Simulation summary

When CrMn5GaGe in Amm2 is calculated with MACE-MPA-0 (machine-learned potential) (remark: doubtful: it relaxed to a cell whose proportions differ from the given one's by over 8%), the G_Hill is 61.91 GPa, the isotropic Young's modulus in the Voigt–Reuss–Hill (VRH) scheme is 154.6 GPa, the Poisson's ratio from the Hill-averaged bulk and shear moduli is 0.249, the polycrystalline longitudinal sound velocity is 4.837 km/s, the transverse acoustic velocity v_T in polycrystalline form is 2.798 km/s and the Debye temperature Θ_D from the average sound velocity is 400.4 K. We ran EAM (force field) on W7Ta in P-4m2 and found that its G_Hill is 125.2 GPa, its isotropic Young's modulus in the Voigt–Reuss–Hill (VRH) scheme is 323.5 GPa, its elastic constant C11 is 484.8 GPa, its elastic constant C12 is 138.7 GPa, its elastic constant C13 is 143.1 GPa and its elastic constant C33 is 510.4 GPa. We ran MACE-MPA-0 (machine-learned potential) on Sc2GaAlO6 in R3 and found that its G_Hill is 84.42 GPa, its isotropic Young's modulus in the Voigt–Reuss–Hill (VRH) scheme is 220.1 GPa, its elastic constant C11 is 322.0 GPa, its elastic constant C12 is 149.7 GPa, its elastic constant C13 is 110.4 GPa and its elastic constant C33 is 300.6 GPa. We ran EAM (force field) on TiCu in R-3m (remark: doubtful: it relaxed to a cell whose proportions differ from the given one's by over 8%) and found that its G_Hill is 29.02 GPa, its isotropic Young's modulus in the Voigt–Reuss–Hill (VRH) scheme is 78.65 GPa, its elastic constant C11 is 159.9 GPa, its elastic constant C12 is 71.05 GPa, its elastic constant C13 is 51.79 GPa and its elastic constant C33 is 147.4 GPa. When TiCu (amorphous) is measured, the Young's modulus is 98.1 GPa. We ran MACE-MPA-0 (machine-learned potential) on TaAlCo6 in P-6m2 and found that its G_Hill is 65.19 GPa, its isotropic Young's modulus in the Voigt–Reuss–Hill (VRH) scheme is 176.1 GPa, its elastic constant C11 is 292.1 GPa, its elastic constant C12 is 184.9 GPa, its elastic constant C13 is 118.2 GPa and its elastic constant C33 is 344.0 GPa. We ran PET-OMat-S (machine-learned potential) on ZnPt2In3 in R3m and found that its G_Hill is 15.00 GPa, its isotropic Young's modulus in the Voigt–Reuss–Hill (VRH) scheme is 42.60 GPa, its elastic constant C11 is 111.8 GPa, its elastic constant C12 is 78.11 GPa, its elastic constant C13 is 75.67 GPa and its elastic constant C33 is 112.1 GPa. When cubic double perovskite Cs2InBiBr6 is calculated with r2SCAN, the G_Hill is 7.13 GPa, the isotropic Young's modulus in the Voigt–Reuss–Hill (VRH) scheme is 18.66 GPa, the elastic constant C11 is 40.10 GPa, the elastic constant C12 is 4.34 GPa and the elastic constant C44 is 3.42 GPa. When GaP (gallium monophosphide) in P-6m2 is calculated with GFN1-xTB (tight binding), the G_Hill is 20.74 GPa, the isotropic Young's modulus in the Voigt–Reuss–Hill (VRH) scheme is 56.88 GPa, the relative energy vs. the wurtzite polymorph is 494.4 meV atom⁻¹ and the Poisson's ratio from the Hill-averaged bulk and shear moduli is 0.371. When GaP (F-43m) is measured, the shear modulus is 56.5 GPa, the Young's modulus is 140 GPa and the Poisson's ratio is 0.31 (single crystal). We ran PET-OMAD-S (machine-learned potential) on B4AlSb5 in Imm2 and found that its G_Hill is 54.81 GPa and its isotropic Young's modulus in the Voigt–Reuss–Hill (VRH) scheme is 135.5 GPa. When Li6CS in P-6m2 is calculated with PET-OMat-S (machine-learned potential), the G_Hill is 13.76 GPa, the isotropic Young's modulus in the Voigt–Reuss–Hill (VRH) scheme is 36.96 GPa, the elastic constant C11 is 63.20 GPa, the elastic constant C12 is 54.87 GPa, the elastic constant C13 is 4.41 GPa and the elastic constant C33 is 99.03 GPa. When 3C-SiC in F-43m is calculated with non-SCC DFTB (tight binding), the G_Hill is 186.1 GPa, the isotropic Young's modulus in the Voigt–Reuss–Hill (VRH) scheme is 425.5 GPa, the energy relative to the R3m phase is -4.60 meV atom⁻¹, the Poisson's ratio from the Hill-averaged bulk and shear moduli is 0.143, the empirical-model Hv is 28.10 GPa and the polycrystalline longitudinal sound velocity is 11.89 km/s. When it is measured, the shear modulus is 168.3 GPa (β, cubic), the Young's modulus is 450 GPa (polycrystal, CVD, average of commercial grades), the Poisson's ratio is 0.17 (β), the microindentation hardness is 25.5 GPa (β) and the longitudinal speed of sound is 11.2 km/s (cubic). We ran PET-OMat-S (machine-learned potential) on wurtzite GaN in P63mc (on the lattice of AlN) and found that its G_Hill is 111.0 GPa, its isotropic Young's modulus in the Voigt–Reuss–Hill (VRH) scheme is 291.4 GPa, its elastic constant C11 is 420.8 GPa, its elastic constant C12 is 196.3 GPa, its elastic constant C13 is 163.5 GPa and its elastic constant C33 is 450.0 GPa. Experimentally, unstrained GaN (P63mc) has a shear modulus of 123 GPa (isotropic average of measured elastic constants). Experimentally, unstrained GaN (wurtzite, P63mc) has a Young's modulus of 287 GPa, a C11 of 390 GPa, a C12 of 145 GPa (single crystal, bulk), a C13 of 106 GPa and a C33 of 398 GPa. When SnSi2Ge3 in I-4m2 is calculated with GFN1-xTB (tight binding), the G_Hill is 31.49 GPa, the isotropic Young's modulus in the Voigt–Reuss–Hill (VRH) scheme is 82.62 GPa, the elastic constant C11 is 123.0 GPa, the elastic constant C12 is 40.64 GPa, the elastic constant C13 is 57.52 GPa and the elastic constant C33 is 101.6 GPa. We ran SevenNet-0 (machine-learned potential) on FeNi5O6 in C2/m (remark: not the ground state) and found that its G_Hill is 71.93 GPa and its isotropic Young's modulus in the Voigt–Reuss–Hill (VRH) scheme is 182.4 GPa. We ran PBE+D3(BJ) on CdHgZnSe3 in P3m1 and found that its G_Hill is 13.77 GPa, its isotropic Young's modulus in the Voigt–Reuss–Hill (VRH) scheme is 38.01 GPa, its elastic constant C11 is 72.11 GPa, its elastic constant C12 is 40.64 GPa, its elastic constant C13 is 40.16 GPa and its elastic constant C33 is 89.75 GPa. We ran PET-OMat-S (machine-learned potential) on YAlN2 in P3m1 and found that its G_Hill is 41.02 GPa, its isotropic Young's modulus in the Voigt–Reuss–Hill (VRH) scheme is 111.3 GPa, its elastic constant C11 is 181.8 GPa, its elastic constant C12 is 94.22 GPa, its elastic constant C13 is 103.6 GPa and its elastic constant C33 is 197.6 GPa. We ran MACE-MPA-0 (machine-learned potential) on HfGe2SiO8 in C2 and found that its G_Hill is 19.68 GPa, its isotropic Young's modulus in the Voigt–Reuss–Hill (VRH) scheme is 43.29 GPa, its Poisson's ratio from the Hill-averaged bulk and shear moduli is 0.100, its polycrystalline longitudinal sound velocity is 3.472 km/s, its transverse acoustic velocity v_T in polycrystalline form is 2.315 km/s and its Debye temperature Θ_D from the average sound velocity is 287.0 K. We ran PBEsol on CdSe (cadmium(II) selenide) in P63/mmc and found that its G_Hill is 13.23 GPa, its isotropic Young's modulus in the Voigt–Reuss–Hill (VRH) scheme is 37.36 GPa and its energy difference ΔE with respect to the zincblende phase is 122.5 meV atom⁻¹. As measured, CdSe (P63mc) has a shear modulus of 15 GPa (polycrystal, 298 K) and a Young's modulus of 42 GPa. When SiGe in P63/mmc is calculated with MACE-MPA-0 (machine-learned potential), the G_Hill is 21.51 GPa, the isotropic Young's modulus in the Voigt–Reuss–Hill (VRH) scheme is 59.01 GPa and the energy relative to the Pmna phase is 348.1 meV atom⁻¹. We ran SevenNet-0 (machine-learned potential) on Ru2PdNiSi4 in Pm and found that its G_Hill is 53.22 GPa and its isotropic Young's modulus in the Voigt–Reuss–Hill (VRH) scheme is 145.3 GPa. We ran rev-vdW-DF2 on 1T-hafnium(IV) selenide in P-3m1 and found that its G_Hill is 24.50 GPa, its isotropic Young's modulus in the Voigt–Reuss–Hill (VRH) scheme is 59.59 GPa, its elastic constant C11 is 120.7 GPa, its elastic constant C12 is 24.39 GPa and its elastic constant C13 is 9.16 GPa. We ran PET-OMAD-S (machine-learned potential) on YScAlN3 in P3m1 and found that its G_Hill is 117.8 GPa, its isotropic Young's modulus in the Voigt–Reuss–Hill (VRH) scheme is 294.4 GPa, its elastic constant C11 is 362.2 GPa, its elastic constant C12 is 128.8 GPa, its elastic constant C13 is 91.44 GPa and its elastic constant C33 is 417.8 GPa. When NbTa5C6 in P-3m1 is calculated with PET-OMAD-S (machine-learned potential), the G_Hill is 152.3 GPa, the isotropic Young's modulus in the Voigt–Reuss–Hill (VRH) scheme is 390.9 GPa, the elastic constant C11 is 495.2 GPa, the elastic constant C12 is 179.9 GPa, the elastic constant C13 is 229.6 GPa and the elastic constant C33 is 439.6 GPa. We ran PET-MAD-S 1.6+D3(BJ) (machine-learned potential) on Sc2InAl2N5 in R-3m and found that its G_Hill is 158.0 GPa, its isotropic Young's modulus in the Voigt–Reuss–Hill (VRH) scheme is 384.8 GPa, its elastic constant C11 is 450.4 GPa, its elastic constant C12 is 132.2 GPa, its elastic constant C13 is 94.23 GPa and its elastic constant C33 is 502.4 GPa.